Computed values

WSnPtS₆ (No. 8) was studied in r²SCAN+rVV10, where its mass density equals 6.155 g/cm^3, its average nearest-neighbor distance equals 2.391 Å, its unit cell dimension a equals 18.98 Å, its unit-cell edge length b equals 3.495 Å, its c equals 5.616 Å and its lattice angle β of the conventional cell equals 92.00 degrees.
Within r2SCAN, Cd₂Be₂SeTe₃ (No. 156) is found to have a mass density of 5.378 g/cm^3, an average nearest-neighbor distance of 2.514 Å, a unit cell dimension a of 4.198 Å, a c of 14.25 Å and an average of the 4 shortest interatomic distances from the Be site of 2.495 Å.
CsHg₄P₂As (No. 123) was studied in r2SCAN, where its mass density equals 8.104 g/cm^3, its average nearest-neighbor distance equals 2.832 Å, its unit cell dimension a equals 4.641 Å, its c equals 10.20 Å and its average of the 4 shortest interatomic distances from the Hg site equals 2.771 Å.
CaAg4Sb2 (R-3m) was studied in PBEsol, where its mass density equals 7.958 g/cm^3, its average nearest-neighbor distance equals 2.846 Å, its unit cell dimension a equals 4.656 Å, its c equals 23.84 Å and its average of the 14 shortest interatomic distances from the Ca site equals 3.405 Å.
Within r2SCAN, Mg₂BeHgTe₄ (No. 111) is found to have a mass density of 5.137 g/cm^3, an average nearest-neighbor distance of 2.611 Å, a unit cell dimension a of 6.282 Å, a c of 6.296 Å, an average nearest-neighbor distance around Be (CN = 4) of 2.494 Å and an average nearest-neighbor distance around Mg (CN = 4) of 2.788 Å.
Y₈Si₅C (No. 82) was studied in r2SCAN, where its mass density equals 4.394 g/cm^3, its average nearest-neighbor distance equals 2.735 Å, its unit cell dimension a equals 8.583 Å, its c equals 8.861 Å and its average distance from the Y site to its first coordination shell equals 3.130 Å.
Within r2SCAN, CsAgOsO₄ (No. 82) is found to have a mass density of 5.138 g/cm^3, an average nearest-neighbor distance of 2.050 Å, a unit cell dimension a of 6.379 Å, a c of 7.863 Å and an average of the 4 shortest interatomic distances from the Ag site of 2.312 Å.
TaPt (No. 38) was studied in r2SCAN, where its mass density equals 18.88 g/cm^3, its average nearest-neighbor distance equals 2.714 Å, its unit cell dimension a equals 4.656 Å, its unit-cell edge length b equals 8.297 Å, its c equals 5.137 Å and its average of the 12 shortest interatomic distances from the Ta site equals 2.883 Å.
Within r2SCAN, Pt₂CuAu (No. 139) is found to have a mass density of 17.99 g/cm^3, an average nearest-neighbor distance of 2.751 Å, a unit cell dimension a of 3.891 Å and an average of the 12 shortest interatomic distances from the Au site of 2.769 Å.
CaGe₂Br₆ (No. 166) was studied in r²SCAN+rVV10, where its mass density equals 4.074 g/cm^3, its average nearest-neighbor distance equals 2.839 Å, its unit cell dimension a equals 4.068 Å, its c equals 56.72 Å and its average of the 6 shortest interatomic distances from the Ge site equals 2.827 Å.
Within PBEsol, HfPt₂In (No. 123) is found to have a mass density of 15.79 g/cm^3, an average nearest-neighbor distance of 2.823 Å, a unit cell dimension a of 3.352 Å, a c of 6.398 Å and an average of the 10 shortest interatomic distances from the Hf site of 2.868 Å.
LaAl3C3 (P63/mmc) was studied in r2SCAN, where its mass density equals 4.517 g/cm^3, its average nearest-neighbor distance equals 2.133 Å, its unit cell dimension a equals 3.481 Å, its c equals 17.93 Å and its average of the 6 shortest interatomic distances from the La site equals 2.703 Å.
KYSSe (No. 160) was studied in HSE06, where its mass density equals 3.613 g/cm^3, its average nearest-neighbor distance equals 2.913 Å, its unit cell dimension a equals 4.114 Å, its c equals 22.48 Å and its average of the 6 shortest interatomic distances from the K site equals 3.254 Å.
Ag4C2S3O3 (Pm) was studied in r2SCAN, where its mass density equals 4.609 g/cm^3, its average nearest-neighbor distance equals 1.758 Å, its unit cell dimension a equals 4.233 Å, its unit-cell edge length b equals 10.72 Å, its c equals 4.852 Å and its lattice angle β of the conventional cell equals 101.3 degrees.
Pd₃Zn₂Al (No. 65) was studied in r2SCAN, where its mass density equals 9.412 g/cm^3, its average nearest-neighbor distance equals 2.609 Å, its unit cell dimension a equals 4.340 Å, its unit-cell edge length b equals 13.02 Å, its c equals 2.980 Å and its average of the 8 shortest interatomic distances from the Pd site equals 2.632 Å.
InGa2Al3Sb6 (Pmm2) was studied in r2SCAN, where its mass density equals 4.892 g/cm^3, its average nearest-neighbor distance equals 2.678 Å, its unit cell dimension a equals 4.402 Å, its unit-cell edge length b equals 13.21 Å, its c equals 6.222 Å and its average of the 4 shortest interatomic distances from the Sb site equals 2.696 Å.
AuGeP (No. 160) was studied in r2SCAN, where its mass density equals 8.978 g/cm^3, its average nearest-neighbor distance equals 2.550 Å, its unit cell dimension a equals 3.568 Å, its c equals 15.12 Å and its average of the 7 shortest interatomic distances from the Au site equals 2.836 Å.
Within HSE06, Sn₂Cd₂ZnTe₅ (No. 160) is found to have a mass density of 5.106 g/cm^3, an average nearest-neighbor distance of 2.849 Å, a unit cell dimension a of 4.522 Å, a c of 64.22 Å and an average of the 4 shortest interatomic distances from the Sn site of 3.148 Å.
RbKAuP (P21/m) was studied in r2SCAN, where its mass density equals 4.932 g/cm^3, its average nearest-neighbor distance equals 2.892 Å, its unit cell dimension a equals 6.159 Å, its unit-cell edge length b equals 6.302 Å, its c equals 6.389 Å and its lattice angle β of the conventional cell equals 106.8 degrees.
Within PBEsol, ScGaN2 (Pmc21) is found to have a mass density of 4.684 g/cm^3, an average nearest-neighbor distance of 1.978 Å, a unit cell dimension a of 3.351 Å, a unit-cell edge length b of 5.921 Å and a c of 5.100 Å.
Within r2SCAN, BiGaS₃ (No. 11) is found to have a mass density of 4.672 g/cm^3, an average nearest-neighbor distance of 2.382 Å, a unit cell dimension a of 5.612 Å, a unit-cell edge length b of 3.898 Å, a c of 12.36 Å and a lattice angle β of the conventional cell of 99.86 degrees.
Within r2SCAN, Ni4N (Pm-3m) (+2.4% biaxial strain in the (001) plane) is found to have a mass density of 7.949 g/cm^3, an average nearest-neighbor distance of 2.008 Å, a minimum distance from Ni to its nearest neighbors of 1.819 Å, a d_max from Ni to its first coordination shell of 2.673 Å and a strain along the (001) plane normal of -1.437 %.
Within r²SCAN+D3(BJ), HfTi₄S₃Se₇ (No. 156) is found to have a mass density of 5.207 g/cm^3, an average nearest-neighbor distance of 2.520 Å, a unit cell dimension a of 3.545 Å, a c of 29.86 Å and an average of the 6 shortest interatomic distances from the Ti site of 2.511 Å.
Within r2SCAN, InAl5Sb6 (P3m1) is found to have a mass density of 4.468 g/cm^3, an average nearest-neighbor distance of 2.690 Å, a unit cell dimension a of 4.396 Å, a c of 21.77 Å and an average of the 4 shortest interatomic distances from the Al site of 2.687 Å.
Within PBEsol, LaRu₂As₂ (No. 139) is found to have a mass density of 8.902 g/cm^3, an average nearest-neighbor distance of 2.590 Å, a unit cell dimension a of 4.170 Å, a c of 10.53 Å and an average of the 16 shortest interatomic distances from the La site of 3.312 Å. Experiment gives it a = 4.182, c = 10.59 Å (295 K, powder X-ray diffraction).
Within r2SCAN, lanthana (La₂O₃) (No. 148) is found to have a mass density of 5.730 g/cm^3, an average nearest-neighbor distance of 2.385 Å, a unit cell dimension a of 6.272 Å, a c of 16.63 Å and a closest interatomic contact involving lanthanum of 2.370 Å. In the lab, La2O3 (hexagonal, P-3m1) shows a density of 6.51 g/cm³ (X-ray).
Within r2SCAN, CdZnSe₂ (No. 26) is found to have a mass density of 5.434 g/cm^3, an average nearest-neighbor distance of 2.504 Å, a unit cell dimension a of 4.141 Å, a unit-cell edge length b of 7.252 Å, a c of 6.833 Å and an average of the 4 shortest interatomic distances from the Se site of 2.557 Å.
Al₂SSe₂ (No. 44) was studied in r2SCAN, where its mass density equals 3.324 g/cm^3, its average nearest-neighbor distance equals 2.282 Å, its unit cell dimension a equals 3.831 Å, its unit-cell edge length b equals 11.41 Å, its c equals 5.576 Å and its average of the 4 shortest interatomic distances from the Al site equals 2.369 Å.
MgTi₂Ir (No. 225) was studied in r2SCAN, where its mass density equals 8.147 g/cm^3, its average nearest-neighbor distance equals 2.744 Å, its unit cell dimension a equals 6.338 Å and its average of the 8 shortest interatomic distances from the Ti site equals 2.744 Å.
Ta₂V₃Mo (No. 166) was studied in r2SCAN, where its mass density equals 10.96 g/cm^3, its average nearest-neighbor distance equals 2.675 Å, its unit cell dimension a equals 5.097 Å, its c equals 12.34 Å and its average of the 6 shortest interatomic distances from the Mo site equals 2.528 Å.
Within r2SCAN, RhSbS (No. 198) is found to have a mass density of 7.628 g/cm^3, an average nearest-neighbor distance of 2.481 Å, a unit cell dimension a of 6.069 Å and an average of the 6 shortest interatomic distances from the Rh site of 2.530 Å. Experiment gives it a density of 7.79 g/cm³ (pyrite type, 298 K, ordered, X-ray density) and a = 6.027 Å (pyrite type, 298 K, ordered).
Within r2SCAN, SrCaSb₂N₂ (No. 6) is found to have a mass density of 4.909 g/cm^3, an average nearest-neighbor distance of 2.163 Å, an average nearest-neighbor distance around Ca (CN = 4) of 2.536 Å and an average nearest-neighbor distance around Sr (CN = 4) of 2.559 Å.